DFT results

compound, space group, case, method, theoretical energy gap [eV], experiment
CaMg2As2, P-3m1, -, HSE06@PBE, 1.9, -
anatase TiO2, -, -, hybrid DFT (HSE06), 3.6, "band gap = 3.2 eV (anatase, bulk)"
rocksalt CaSe, Fm-3m, "+3% uniaxial strain along [001], other dimensions held", GW (G₀W₀@PBE), 3.7, unstrained CaSe (Fm-3m): band gap = 3.85 eV
tetragonal lead titanium oxide PbTiO3, P4mm, +1.5% biaxial strain in the (001) plane, GW (G₀W₀@PBEsol), 3.4, -
rocksalt SrTe, Fm-3m, at 1 GPa, GW (G₀W₀@PBE), 2.7, SrTe (Fm-3m) at ambient pressure: smallest direct gap = 3.6 eV (optical spectroscopy)
3C-SiC, F-43m, "+2% uniaxial strain along [110], other dimensions held", PBE+D3(BJ), 1.3, "unstrained SiC (3C, F-43m): band gap = 2.39 eV"
MoSi2-type Au2Al, I4/mmm, -, DFT-PBE, 0.0, "Au2Al (phase not stated): band gap = 0 eV (metallic, no gap)"
Ti2CGe MAX phase, P63/mmc, -, RPBE, 0.0, "band gap = 0 eV (a metal, no gap)"
hexagonal AlRu intermetallic, P63/mmc, on the lattice of AlCu, DFT-PBE, 0.0, "unstrained AlRu (Pm-3m): band gap = 0 eV (metallic, no gap)"
rhombohedral sodium thallium oxide NaTlO2, R-3m, -1% biaxial strain in the (0001) plane, PBE0@PBE, 2.5, -
Föppl-structure LiO, -, -3% biaxial strain in the (11-20) plane, DFT-PBEsol, 2.2, "unstrained LiO (P63/mmc): optical gap = 3.0 eV (powder, 295 K, UV/Vis diffuse reflectance)"
wurtzite MgSe, -, -, GW (G₀W₀@PBEsol), 4.0, "MgSe (zinc blende, F-43m): band gap = 4.05 eV (300 K)"
tetragonal ordered Ge0.75Si0.25, P-4m2, -, DFT-PBE, 0.2, -
trigonal AlBPSb, P3m1, +0.8% uniaxial strain along [0001], PBE0, 1.9, -
zincblende ZnO, -, -0.75% biaxial strain in the (001) plane, SCAN, 1.1, "unstrained ZnO (zinc blende, F-43m): band gap = 3.27 eV"
rocksalt BaSe, Fm-3m, -, DFT-PBEsol, 1.8, band gap = 3.58 eV